Computed values

We ran r²SCAN on CaMg2As2 [P-3m1] and found that its volume is 23.3 Å³ per atom. As measured, it has a volume of 23.26 Å³/atom (diffraction).
When Nb4SiTe4 [Pbam] is calculated with r²SCAN+rVV10, the volume is 26.3 Å³ per atom.
We ran r²SCAN+U on Ca7Ni12WO32 [P1] and found that its volume is 11.1 Å³ per atom.
We ran r²SCAN on V5Si [Cmmm] and found that its volume is 13.1 Å³ per atom.
When Na2NiP2 [Cmcm] is calculated with r²SCAN, the volume is 19.1 Å³ per atom.
We ran r²SCAN on SiPN3 [Cc] and found that its volume is 11.2 Å³ per atom.
We ran OFR2 on Cr [Pm-3n] and found that its volume is 11.4 Å³ per atom. As measured, Cr (Im-3m) has a volume of 11.99 Å³/atom (diffraction).
When Li2ZnSiS4 [Pc] is calculated with r²SCAN+rVV10, the volume is 19.2 Å³ per atom.
We ran r²SCAN on Th2Ge3 [Fmmm] (no spin) and found that its volume is 24.4 Å³ per atom.
We ran HSE06+D3 on CdGaSbS [Pca21] and found that its volume is 25.9 Å³ per atom.
When Zr2Zn2In [P4/mbm] is calculated with r²SCAN, the volume is 19.0 Å³ per atom.
When Cs2NbSeBr5 [I4mm] is calculated with HSE06+D3, the volume is 32.7 Å³ per atom.
When Ni2MnGa [Fm-3m] is calculated with r²SCAN+rVV10, the volume is 11.9 Å³ per atom.
We ran r²SCAN on SrZnGe [P63/mmc] and found that its volume is 24.4 Å³ per atom.
We ran r²SCAN on TaVW [P4/nmm] and found that its volume is 15.7 Å³ per atom.
We ran r²SCAN+rVV10 on Sr3Sn2Se7 [P21/c] and found that its volume is 29.6 Å³ per atom.
We ran r²SCAN on Ti3Mo2Ge3 [P63/mcm] and found that its volume is 15.8 Å³ per atom.
We ran r²SCAN on Ca12CrV7O32 [P1] and found that its volume is 12.6 Å³ per atom.
We ran r²SCANh on Mn3WO6 [R-3] and found that its volume is 11.8 Å³ per atom. When Mn3WO6 (R-3) is measured, the volume is 11.96 Å³/atom (diffraction).
We ran r²SCAN on Fe14InGe [P4/mmm] and found that its volume is 12.6 Å³ per atom.
We ran LDA on Zr3RuO [Cmcm] and found that its volume is 15.9 Å³ per atom.
When Sr7CoMn4Sb4O24 [P1] is calculated with HSE, the volume is 12.3 Å³ per atom.
When Cu2ZnSiSeS3 [P1] is calculated with r²SCAN+rVV10, the volume is 18.4 Å³ per atom.
When ZrIrIn [P-62m] is calculated with r²SCAN+rVV10, the volume is 18.7 Å³ per atom.